First-principles data

Compound & Space group & Case & Theory & Remark & Volume [A^3/atom] & experiment \\
\hline
moissanite-6H (SiC) & - & uniaxial [11-20] strain of +1% & PET-MAD-S 1.6 (machine-learned potential) & - & 10.4 & unstrained SiC (6-layer polytype, P63mc): volume = 10.36 Å³/atom (diffraction) \\
MoReSe4 & Cm & - & optB88-vdW & - & 21.4 & - \\
trigonal Mo4 S7 Se1 & P3m1, No. 156 & P = 4 GPa & PBE+D3(BJ) & - & 16.5 & - \\
Ba2FeNbO6 & P4/mmm & -2% biaxial strain in the (110) plane & AM05 & not the ground state & 12.8 & - \\